First-principles data

[r2SCAN+rVV10] monoclinic Ba2Bi2O2S3 (No. 12), (010) surface, Ba2Bi2O2S3-terminated, with Ba2Bi2O2S3 beneath: occupied surface-state energy referenced to the valence band top = 0.49 eV, unoccupied surface-state depth (Ec − Ess) = 0.55 eV, mean in-plane tensile surface stress = 0.2 N/m
[r²SCAN] ZrMo2 Laves phase, (110) surface, Mo-terminated, with ZrMo beneath: work function Φ = 3.76 eV
[r2SCAN+rVV10 with HSE06 band edges] orthorhombic MgSnAsP (No. 24), Sb on the Sn site: (0/+) level relative to the valence band maximum = 1.32 eV, donor ionization energy (0/+) = 0.39 eV, acceptor ionization energy (-/0) = 1.70 eV, (-/0) level's depth below the conduction band minimum = 0.01 eV
[r2SCAN with HSE06 band edges] monoclinic KCu4AsS4 (No. 4), H interstitial, under the most favorable growth conditions for the defect: energy of defect formation with the Fermi level at the gap centre = 1.60 eV
[r2SCAN+rVV10 with HSE06 band edges] BaZnSnS4 (Fdd2), Ni on Sn's site, site 16b at 0.07 0.38 0.29 (remark: further charges may be stable): (2-/-) level relative to the valence band maximum = 2.42 eV, (2-/-) level's depth below the conduction band minimum = 1.00 eV
[r²SCAN] triclinic BaCuO2(O2) (No. 2), (011) surface, BaO-terminated, with O beneath: local magnetic moment of the topmost O atoms = 0.31 μB
[HSE06] monoclinic RbZn4(BO3)3 (No. 13), Si on the B site, 4g site at (0.19, 0.15, 0.95): (-/+) level relative to the valence band maximum = 3.55 eV, (-/+) level's depth below the conduction band minimum = 1.21 eV
[r2SCAN with HSE06 band edges] cubic PtIn6Ge2O9 (No. 225), O self-interstitial: emission linewidth at 300 K for hole capture by the -1 charge state = 0.50 eV
[r²SCAN] tetragonal BiOSe (No. 139), (112) surface, Bi-terminated, with Se beneath: outward relaxation of surface Bi atoms relative to the slab center = -0.46 angstrom
[r²SCAN] tetragonal Ca5Mg4Rh4 (No. 87), (001) surface, Ca5Mg4Rh4-terminated, with Ca5Mg4Rh4 beneath: mean in-plane tensile surface stress = 0.9 N/m
[HSE06] LaCuOS (P4/nmm), F on O's site: (0/+) level relative to the valence band maximum = 2.87 eV, donor ionization energy (0/+) = 0.02 eV
[r2SCAN+rVV10] C8H8O2 (P21/c): average volume per atom = 9.1 A^3/atom
[HSE06] La2Mn2O3Se2 (I4/mmm), (103) surface, ending in MnO over Se, from the bulk band edges: ionization potential (IP) = 4.55 eV
[r²SCAN] c-hafnium(IV) nitride: average volume per atom = 10.8 A^3/atom; vs lab value: volume 10.75 Å³/atom (diffraction)
[HSE06] 4H-silicon carbide, complex of P on the Si site and Cl on the C site (remark: shallow levels aren't counted): lowest stable charge state = -1 e
[r2SCAN+rVV10] cesium silver antimony chloride double perovskite, (111) surface, terminated by a half layer of Ag, with CsCl3 beneath, from the bulk band edges: ionization potential (IP) = 4.99 eV